Simulation summary

LiNbSe3 (space group P4mm); MACE-MPA-0 (machine-learned potential); bulk modulus: 15 GPa
rock-salt scandium monosulphide (space group Fm-3m); WC; bulk modulus: 110 GPa
CuNi3 (space group Pm-3m); PBEsol; bulk modulus: 211 GPa
Ba3SnTi2O9 (space group P4/mmm); rigid-ion Morse (force field); bulk modulus: 159 GPa
InGa2AlSb4 (space group R3m); PET-MAD-S 1.6 (machine-learned potential); bulk modulus: 47 GPa
MgVO3 (space group Pm-3m); CHGNet 0.3.0 (machine-learned potential); bulk modulus: 183 GPa
Sn2Si4C3Ge3 (space group Cm); PET-OMat-S (machine-learned potential); bulk modulus: 95 GPa
Mg4Zn3O7 (space group R-3m); rigid-ion Morse (force field); bulk modulus: 177 GPa
chalcopyrite copper thiogallate (space group I-42d); PET-MAD-S 1.6 (machine-learned potential); bulk modulus: 78 GPa [measured: bulk modulus = 96 GPa (gallite, isothermal, static compression)]
nickel; PBEsol; bulk modulus: 230 GPa [measured: bulk modulus = 190 GPa (fcc)]
ZrNiSi2 (space group P4/mmm); MACE-MPA-0 (machine-learned potential); bulk modulus: 162 GPa
B3 zinc monoxide; MACE-MPA-0 (machine-learned potential); bulk modulus: 129 GPa [measured: ZnO (wurtzite, P63mc): bulk modulus = 142.6 GPa (x-ray diffraction under pressure)]
Fe5Ni3 (space group C222); SevenNet-0 (machine-learned potential); bulk modulus: 127 GPa
MoRu2Co (space group P4/mmm), on the lattice of NbRu2Co; MACE-MPA-0 (machine-learned potential); bulk modulus: 235 GPa
magnesium germanium nitride (space group R3m); MACE-MPA-0+D3(BJ) (machine-learned potential); bulk modulus: 131 GPa
In5PAs2Sb2 (space group R3m); PET-OMat-S (machine-learned potential); bulk modulus: 43 GPa